DFT results

[DFT (PBEsol)] ordered Sn0.5Ge0.5 (space group P-6m2): volume = 28.5 Å³/atom
[DFT (LDA)] Hf2Mn3Co (space group R-3m) (remark: doubtful): volume = 13.0 Å³/atom
[DFT (PBEsol)] CuOTl (space group P21/m): volume = 18.3 Å³/atom
[rVV10] HfSSe7V3 (space group Cm): volume = 21.8 Å³/atom
[hybrid DFT (HSE06)] Ag2AlF6Na (space group Fm-3m), at 3 GPa: volume = 12.3 Å³/atom
[DFT (PBEsol)] AlAs2In2Sb (space group P-3m1): volume = 22.6 Å³/atom
[DFT (r2SCAN)] Fe6GaMg (space group P4/mmm): volume = 12.6 Å³/atom
[DFT (PBEsol)] Al6MoRu2 (space group Fmmm): volume = 14.2 Å³/atom
[MS1] Au2GaMg (space group Fm-3m): volume = 16.5 Å³/atom; vs experimental value: Au2GaMg (P63/mmc): volume = 17.91 Å³/atom (297 K, diffraction)
[DFT (LDA)] 1T-Te2V, (0001) in-plane biaxial strain of -1.5% (remark: doubtful): volume = 22.3 Å³/atom; vs experimental value: unstrained Te2V (C2/m): volume = 24.47 Å³/atom (diffraction)
[HSE03] GdPd2Si2 (space group I4/mmm), -3% [001] uniaxial strain: volume = 17.1 Å³/atom
[PET-MAD-S 1.6 (machine-learned potential)] Ba2CuNi3P8 (space group P-4m2), -3.6% [110] uniaxial strain: volume = 17.6 Å³/atom
[PET-OMat-S (machine-learned potential)] ordered Sc2Cd0.5Zn0.5Cu (space group R-3m), (0001) in-plane biaxial strain of +0.75%: volume = 19.1 Å³/atom
[hybrid DFT (HSE06)] Ag2S3Si (space group Cc): volume = 21.5 Å³/atom
[MACE-MPA-0 (machine-learned potential)] PuSb (space group Fm-3m): volume = 31.0 Å³/atom; vs experimental value: volume = 30.39 Å³/atom (diffraction)
[rVV10] C22H18B2 (space group P21/c), at 4 GPa: volume = 7.7 Å³/atom; vs experimental value: C22H18B2 (P21/c) at ambient pressure: volume = 9.31 Å³/atom (108 K, diffraction)
[hybrid DFT (HSE06)] AuLaO2 (space group Pnnm), (010) in-plane biaxial strain of +1%: volume = 17.3 Å³/atom
[DFT (PBEsol)] CrN4RuV2 (space group P3m1), -1.2% [1-100] uniaxial strain: volume = 8.5 Å³/atom
[r²SCAN+rVV10] ordered WSe1.5Te0.5 (space group P-6m2): volume = 21.9 Å³/atom
[EAM (force field)] CuNi5 (space group P-6m2): volume = 11.2 Å³/atom
[HSE12s] CsCl-type CoSi: volume = 10.5 Å³/atom
[DFT (r2SCAN)] Ga4Ru2TaTi (space group P4mm): volume = 15.8 Å³/atom
[HSE06+D3] AuCl3 (space group P21/c), -0.5% [100] uniaxial strain: volume = 28.4 Å³/atom; vs experimental value: unstrained AuCl3 (P21/c): volume = 26.81 Å³/atom (diffraction)
[PBEsol0] Li2MgGe (space group F-43m): volume = 16.1 Å³/atom